{"formula": "cubic perovskite potassium magnesium trifluoride", "xc": "r²SCAN", "νH": 0.231, "longitudinal acoustic velocity (polycrystalline average) [km s⁻¹]": 6.889, "polycrystalline transverse sound velocity [km s⁻¹]": 4.077, "Debye characteristic temperature from elastic data [K]": 579.0, "experiment": "Poisson's ratio = 0.234 (cubic perovskite, 298 K, Hill average of single-crystal elastic constants, ultrasonic pulse), longitudinal speed of sound = 6.669 km/s (perovskite, single crystal, 293 K, Hill average of single-crystal constants, ultrasonic pulse), transverse speed of sound = 3.938 km/s (cubic perovskite, 298 K, Hill average of single-crystal elastic constants, ultrasonic pulse), Debye temperature = 570 K (120 K, from elastic constants, VRH average of Reshchikova's)"}
{"formula": "rock-salt lithium bromide", "sg": "Fm-3m, no. 225", "xc": "r²SCAN", "νH": 0.228, "longitudinal acoustic velocity (polycrystalline average) [km s⁻¹]": 3.912, "polycrystalline transverse sound velocity [km s⁻¹]": 2.323, "Debye characteristic temperature from elastic data [K]": 278.7, "experiment": "Poisson's ratio = 0.256 (298 K, isotropic value quoted from compiled elastic data), longitudinal speed of sound = 3.62 km/s (at 298 K), transverse speed of sound = 2.072 km/s (NaCl structure, polycrystal, derived from elastic constants and density, VRH average), Debye temperature = 267 K (NaCl type, 298 K, diffraction, X-ray Debye-Waller factors)"}
{"formula": "rock-salt lead(II) telluride", "xc": "GGA-PBEsol", "νH": 0.246, "longitudinal acoustic velocity (polycrystalline average) [km s⁻¹]": 3.133, "polycrystalline transverse sound velocity [km s⁻¹]": 1.818, "Debye characteristic temperature from elastic data [K]": 186.9, "experiment": "Poisson's ratio = 0.27 (cubic, polycrystal, 293 K, isotropic average from single-crystal data), longitudinal speed of sound = 2910 m/s, or 2.91 km/s (rock-salt, ultrasonic), transverse speed of sound = 1610 m/s, or 1.61 km/s (rock-salt, ultrasonic), Debye temperature = 125 K (cubic, single crystal)"}
{"formula": "palladium diselenide (PdSe2)", "sg": "Pa-3, no. 205", "case": "starting from the Pbca phase", "xc": "r2SCAN+rVV10", "νH": 0.411, "longitudinal acoustic velocity (polycrystalline average) [km s⁻¹]": 4.086, "polycrystalline transverse sound velocity [km s⁻¹]": 1.592, "Debye characteristic temperature from elastic data [K]": 198.2}
{"formula": "BaSrNb2O6", "sg": "Fm-3m, no. 225", "xc": "r²SCAN", "νH": 0.287, "longitudinal acoustic velocity (polycrystalline average) [km s⁻¹]": 7.062, "polycrystalline transverse sound velocity [km s⁻¹]": 3.862, "Debye characteristic temperature from elastic data [K]": 538.7}
{"formula": "BaSrHf2O6", "sg": "Fm-3m, no. 225", "xc": "GGA-PBE", "νH": 0.235, "longitudinal acoustic velocity (polycrystalline average) [km s⁻¹]": 6.169, "polycrystalline transverse sound velocity [km s⁻¹]": 3.630, "Debye characteristic temperature from elastic data [K]": 490.4}
{"formula": "ZrPtSn", "sg": "F-43m", "xc": "MS2", "νH": 0.294, "longitudinal acoustic velocity (polycrystalline average) [km s⁻¹]": 4.840, "polycrystalline transverse sound velocity [km s⁻¹]": 2.613, "Debye characteristic temperature from elastic data [K]": 313.6}
{"formula": "YTiO3", "sg": "Pm-3m, no. 221", "xc": "GGA-PBE", "νH": 0.362, "longitudinal acoustic velocity (polycrystalline average) [km s⁻¹]": 7.121, "polycrystalline transverse sound velocity [km s⁻¹]": 3.312, "Debye characteristic temperature from elastic data [K]": 488.9}
{"formula": "B1 zinc(II) oxide", "xc": "PBE+D3(BJ)", "remark": "doubtful", "νH": 0.329, "longitudinal acoustic velocity (polycrystalline average) [km s⁻¹]": 6.269, "experiment": "ZnO (hexagonal, P63mc): Poisson's ratio = 0.358 (293 K, polycrystal average from single-crystal data); ZnO (zincite, P63mc): longitudinal speed of sound = 6.4 km/s"}
{"formula": "CaPt2", "sg": "Fd-3m, no. 227", "case": "keeping the CaAl2 lattice", "xc": "GGA-PBEsol", "νH": 0.277, "longitudinal acoustic velocity (polycrystalline average) [km s⁻¹]": 3.300, "polycrystalline transverse sound velocity [km s⁻¹]": 1.833, "Debye characteristic temperature from elastic data [K]": 220.6}
{"formula": "rock-salt yttrium monoantimonide", "sg": "Fm-3m, no. 225", "case": "keeping the YBi lattice", "xc": "AM05", "νH": 0.232, "longitudinal acoustic velocity (polycrystalline average) [km s⁻¹]": 4.122, "polycrystalline transverse sound velocity [km s⁻¹]": 2.435, "Debye characteristic temperature from elastic data [K]": 257.1}
{"formula": "hafnium monoboride (HfB)", "sg": "Fm-3m, no. 225", "case": "keeping the HfC lattice", "xc": "GGA-PBEsol", "νH": 0.312, "longitudinal acoustic velocity (polycrystalline average) [km s⁻¹]": 5.861, "polycrystalline transverse sound velocity [km s⁻¹]": 3.064, "Debye characteristic temperature from elastic data [K]": 442.7}
{"formula": "CsCl-type ScAl", "case": "keeping the ScPt lattice", "xc": "GGA-PBE", "νH": 0.281}
{"formula": "titania (TiO2)", "sg": "Pa-3, no. 205", "case": "keeping the SnO2 lattice", "xc": "GGA-PBEsol", "νH": 0.292, "longitudinal acoustic velocity (polycrystalline average) [km s⁻¹]": 7.062, "polycrystalline transverse sound velocity [km s⁻¹]": 3.828, "Debye characteristic temperature from elastic data [K]": 569.0, "experiment": "unstrained TiO2 (P42/mnm): Debye temperature = 781 K (from elastic constants, from Voigt-Reuss-Hill speeds of measured elastic constants); unstrained TiO2 (phase not stated): Poisson's ratio = 0.28 (polycrystal, 298 K); unstrained TiO2 (rutile, P42/mnm): longitudinal speed of sound = 9.2 km/s (polycrystal), transverse speed of sound = 5.15 km/s (polycrystal)"}
{"formula": "cubic SrVO3", "sg": "Pm-3m, no. 221", "xc": "GGA-PBEsol", "νH": 0.252, "longitudinal acoustic velocity (polycrystalline average) [km s⁻¹]": 8.031, "polycrystalline transverse sound velocity [km s⁻¹]": 4.624, "Debye characteristic temperature from elastic data [K]": 685.3}
{"formula": "rock-salt magnesium sulphide", "xc": "DFT-LDA", "νH": 0.189, "longitudinal acoustic velocity (polycrystalline average) [km s⁻¹]": 7.789, "polycrystalline transverse sound velocity [km s⁻¹]": 4.825, "Debye characteristic temperature from elastic data [K]": 613.0}
{"formula": "zinc-blende GaP", "sg": "F-43m", "xc": "GGA-PBEsol", "νH": 0.245, "Vickers hardness (empirical model) [GPa]": 7.997, "longitudinal acoustic velocity (polycrystalline average) [km s⁻¹]": 6.141, "polycrystalline transverse sound velocity [km s⁻¹]": 3.567, "Debye characteristic temperature from elastic data [K]": 433.5, "experiment": "Poisson's ratio = 0.307 (zincblende), Knoop hardness = 950 kgf/mm², or 9.32 GPa (25 g load, orientation-dependent), longitudinal speed of sound = 6.3 km/s, transverse speed of sound = 3.75 km/s, Debye temperature = 445 K (zincblende)"}
{"formula": "cadmium(II) selenide (CdSe)", "sg": "Fm-3m, no. 225", "xc": "GGA-PBEsol", "νH": 0.314, "longitudinal acoustic velocity (polycrystalline average) [km s⁻¹]": 3.972, "polycrystalline transverse sound velocity [km s⁻¹]": 2.069, "Debye characteristic temperature from elastic data [K]": 244.5, "experiment": "CdSe (P63mc): Poisson's ratio = 0.37, longitudinal speed of sound = 3.86 km/s (300 K), transverse speed of sound = 1.54 km/s (single crystal, 300 K, piezoelectrically active shear mode), Debye temperature = 181 K"}
{"formula": "diamond-cubic germanium", "xc": "r²SCAN", "νH": 0.196, "Vickers hardness (empirical model) [GPa]": 8.168, "longitudinal acoustic velocity (polycrystalline average) [km s⁻¹]": 5.210, "polycrystalline transverse sound velocity [km s⁻¹]": 3.203, "Debye characteristic temperature from elastic data [K]": 370.7, "experiment": "Poisson's ratio = 0.26 (296 K), Knoop hardness = 780 kgf/mm² (diamond, 300 K), longitudinal speed of sound = 5400 m/s (low frequency), transverse speed of sound = 3.18 km/s (298 K, quasi-isotropic), Debye temperature = 374 K"}
{"formula": "cubic perovskite ScLaO3", "sg": "Pm-3m", "case": "on the lattice of ScInO3", "xc": "revPBE", "νH": 0.252, "longitudinal acoustic velocity (polycrystalline average) [km s⁻¹]": 6.884, "polycrystalline transverse sound velocity [km s⁻¹]": 3.965, "Debye characteristic temperature from elastic data [K]": 548.2}
{"formula": "Mg4SnSiO8", "sg": "F-43m, no. 216", "xc": "GGA-PBE", "νH": 0.278, "longitudinal acoustic velocity (polycrystalline average) [km s⁻¹]": 7.847, "polycrystalline transverse sound velocity [km s⁻¹]": 4.350, "Debye characteristic temperature from elastic data [K]": 654.5}
{"formula": "pyrite-type ruthenium disulphide", "sg": "Pa-3, no. 205", "xc": "r²SCAN", "νH": 0.209, "longitudinal acoustic velocity (polycrystalline average) [km s⁻¹]": 7.650, "polycrystalline transverse sound velocity [km s⁻¹]": 4.638, "Debye characteristic temperature from elastic data [K]": 620.3}
{"formula": "c-elemental silicon", "xc": "WC", "νH": 0.231, "Vickers hardness (empirical model) [GPa]": 9.292, "longitudinal acoustic velocity (polycrystalline average) [km s⁻¹]": 8.711, "polycrystalline transverse sound velocity [km s⁻¹]": 5.149, "Debye characteristic temperature from elastic data [K]": 624.7, "experiment": "Poisson's ratio = 0.22 (diamond, single crystal), Vickers hardness = 11.7 GPa (175 g load), longitudinal speed of sound = 8.97 km/s, transverse speed of sound = 5420 m/s, or 5.42 km/s (average value), Debye temperature = 630 K (approximate value)"}
{"formula": "rock-salt barium monoselenide", "xc": "WC", "νH": 0.259, "longitudinal acoustic velocity (polycrystalline average) [km s⁻¹]": 3.744, "polycrystalline transverse sound velocity [km s⁻¹]": 2.135, "Debye characteristic temperature from elastic data [K]": 215.1}
{"formula": "NaCl-type thallous iodide", "xc": "GGA-PBEsol", "νH": 0.322, "longitudinal acoustic velocity (polycrystalline average) [km s⁻¹]": 2.039, "polycrystalline transverse sound velocity [km s⁻¹]": 1.046, "Debye characteristic temperature from elastic data [K]": 101.4, "experiment": "TlI (Cmcm): Debye temperature = 103 K (polycrystal, calorimetric, specific heat at 1.7-20 K)"}
{"formula": "SnBr4", "sg": "P-43m", "xc": "DFT-LDA", "νH": 0.278}
{"formula": "sodium trifluoromanganate (NaMnF3)", "sg": "Pm-3m, no. 221", "xc": "GGA-PBE", "remark": "not the ground state", "νH": 0.348, "longitudinal acoustic velocity (polycrystalline average) [km s⁻¹]": 5.508, "polycrystalline transverse sound velocity [km s⁻¹]": 2.657, "Debye characteristic temperature from elastic data [K]": 362.8}
{"formula": "KBr", "sg": "Fm-3m", "case": "on the lattice of KI", "xc": "GGA-PBEsol", "νH": 0.133, "longitudinal acoustic velocity (polycrystalline average) [km s⁻¹]": 2.180, "polycrystalline transverse sound velocity [km s⁻¹]": 1.418, "Debye characteristic temperature from elastic data [K]": 132.2, "experiment": "unstrained KBr (Fm-3m): Poisson's ratio = 0.28 (polycrystal, 298 K), transverse speed of sound = 1.695 km/s (isotropic speed), Debye temperature = 173 K (from elastic constants); unstrained KBr (NaCl structure, Fm-3m): longitudinal speed of sound = 3.032 km/s (polycrystal, derived from elastic constants and density, VRH average)"}
{"formula": "MgO", "sg": "Fm-3m", "xc": "PBE+D3", "νH": 0.183, "longitudinal acoustic velocity (polycrystalline average) [km s⁻¹]": 9.624, "polycrystalline transverse sound velocity [km s⁻¹]": 5.995, "Debye characteristic temperature from elastic data [K]": 933.2, "experiment": "Poisson's ratio = 0.18 (298 K), longitudinal speed of sound = 9.7 km/s (periclase, 298 K, VRH aggregate from single-crystal moduli), transverse speed of sound = 6.039 km/s (rock salt, 293 K, Hill average of single-crystal constants, resonance), Debye temperature = 950 K (cubic, single crystal)"}
{"formula": "arsenic (As)", "sg": "Pm-3m, no. 221", "xc": "r²SCAN", "remark": "doubtful", "νH": 0.278, "longitudinal acoustic velocity (polycrystalline average) [km s⁻¹]": 4.940, "polycrystalline transverse sound velocity [km s⁻¹]": 2.739, "Debye characteristic temperature from elastic data [K]": 335.5, "experiment": "As (R-3m): Debye temperature = 275 K (calorimetric, fit at T near theta/2)"}
{"formula": "LiMgAuSn", "sg": "F-43m, no. 216", "case": "keeping the LiMgPdSn lattice", "xc": "GGA-PBEsol", "νH": 0.369}
{"formula": "LuIn3", "sg": "Pm-3m, no. 221", "xc": "r2SCAN+SOC", "νH": 0.309, "longitudinal acoustic velocity (polycrystalline average) [km s⁻¹]": 3.297, "polycrystalline transverse sound velocity [km s⁻¹]": 1.734, "Debye characteristic temperature from elastic data [K]": 201.1, "experiment": "Debye temperature = 151 K (AuCu3 type, single crystal, Bloch-Grüneisen fit to resistivity)"}